DFT results

tetragonal AgAlBr4 in P-42c, tetragonal | r2SCAN+rVV10 | V/N: 32 A^3/atom
Si in P42/mnm | DFT (r2SCAN) | V/N: 23 A^3/atom [experimental value: Si (Fd-3m): volume = 20.02 Å³/atom (298 K, diffraction)]
triclinic Mn(PO4)F in P-1, triclinic | r2SCAN+U | V/N: 11 A^3/atom
Fe2ZnN in P63/mmc | DFT-PBE | V/N: 11 A^3/atom
cubic Y3Co3Fe2O12 in Ia-3d, cubic | r2SCAN+U | V/N: 12 A^3/atom
triclinic C2HNBr3 in P-1, triclinic | r2SCAN+D4 | V/N: 21 A^3/atom
hexagonal ScPtGa in P-62m, hexagonal | DFT (r2SCAN) | V/N: 17 A^3/atom
monoclinic Sc5S6 in C2/m, monoclinic | r2SCAN+rVV10 | V/N: 19 A^3/atom
tetragonal Li3BAs2Se8 in I-4, tetragonal | DFT (r2SCAN) | V/N: 23 A^3/atom
monoclinic CuMnMoO5 in C2/c, monoclinic | r2SCAN+U | V/N: 13 A^3/atom
Ba4Fe3HfO12 in Im-3 | DFT (r2SCAN) | V/N: 13 A^3/atom
orthorhombic CdMnV2O6 in Pmma, orthorhombic | PBE+U | V/N: 16 A^3/atom